DFT results

When the c-BN(110) surface (9.0 Å thick layer) is calculated with DFT (PBEsol), the valence band maximum below the vacuum level is 6.71 eV.
When the As_{S} defect (site 2 of 2) in ordered CaHf0.5Zr0.5S3 (R3, no. 146) (1 in every 18 substituted) is calculated with PBE0@PBE, the calculated energy gap between occupied and unoccupied states is 1.696 eV, the net spin magnetic moment per cell is 1 μB and the maximum spin magnetic moment on a single atom is 0.250 μB.
When the Zn_{In} defect (site 2 of 2) in ordered In0.5Ga0.25Al0.25Sb (P3m1, no. 156) (1 in every 8 substituted) is calculated with DFT (PBE) (remark: doubtful), the substitution energy E_sub is 0.14 eV.
We ran rev-vdW-DF2 on P substituting for C in hexagonal WC (P-6m2) (under +0.5% of biaxial strain in the (0001) plane, 1 in 18) and found that its electronic density of states near the Fermi level (within about 0.4 eV) is 0.137 states/eV per atom.
When the (100) surface of SiO2 (Pna21) (5.1 Å film) is calculated with DFT (PBEsol), the surface energy is 0.70 J/m². In experiments on SiO2 (amorphous, fused silica), the mean surface energy is 0.3 J/m² (approximate, solid-vapour).
We ran SevenNet-l3i5 (machine-learned potential) on the Be_{B} defect in InBNSb (P3m1, no. 156) (1 in every 9 substituted) and found that its substitution energy E_sub is -0.38 eV.
We ran PBE0@PBE on a two-dimensional crystal of CdCl2 (R-3m, no. 166) (1-layer-thick film) and found that its calculated E_gap is 6.03 eV. When bulk CdCl2 (R-3m) is measured, the band gap is 6.4 eV (single crystal, near-normal-incidence reflectance).
When Mg3H2Cl4 (I4/mmm) is calculated with DFT (PBEsol), the Debye temperature Θ_D from the average sound velocity is 339.3 K.
We ran hybrid DFT (HSE06) on the corundum-type In2O3(0001) surface (4.8 Å thick layer) and found that its calculated minimum direct energy gap is 2.644 eV. Measurements on bulk In2O3 (cubic, Ia-3) find a band gap of 2.8 eV (direct).
When CrMo2WN4 (P-3m1, no. 164) is calculated with PET-OMat-S (machine-learned potential), the formation energy is -0.44 eV atom⁻¹.
We ran DFT (PBEsol) on the Ta2CS(11-20) surface (R-3m, no. 166) (4.9 Å thick layer) and found that its average distance from each atom to its closest neighbor is 2.223 Å, its slab thickness d between the centres of the outermost atoms is 3.539 Å and its shortest interatomic distance d_min is 2.068 Å.
We ran DFT (PBE) on the MnP-type CrP(001) surface (11.9 Å thick layer) (remark: doubtful) and found that its electronic density of states near the Fermi level (within about 0.2 eV) is 1.087 states/eV per atom.